Simulation summary

| compound | space group | case | method | volume per atom [A^3/atom] | observed |
|---|---|---|---|---|---|
| Pd5InAs | P4/mmm | +1% biaxial strain in the (001) plane | DFT-PBE | 16.8 | - |
| zinc-blende gallium(III) antimonide | F4̄3m | +4.5% biaxial strain in the (001) plane | DFT (r2SCAN) | 30.3 | - |
| GeBi₂S₂Te₂ | I4̄m2 | - | r²SCAN+rVV10 | 29.4 | - |
| Al₅InWO₁₂ | P1 | +0.5% biaxial strain in the (001) plane | PET-OMat-S (machine-learned potential) | 10.0 | - |
| ZnRuP2 | R3m | +2.4% biaxial strain in the (0001) plane | DFT-PBEsol | 18.8 | - |
| bcc molybdenum | - | started as bcc | DFT-PBE | 15.8 | volume 15.59 Å³/atom (diffraction) |
| HfSnO₄ | Cmmm | - | DFT (r2SCAN) | 12.3 | - |
| HgBiO₂ | P4mm | - | PBE+D4+U | 17.9 | - |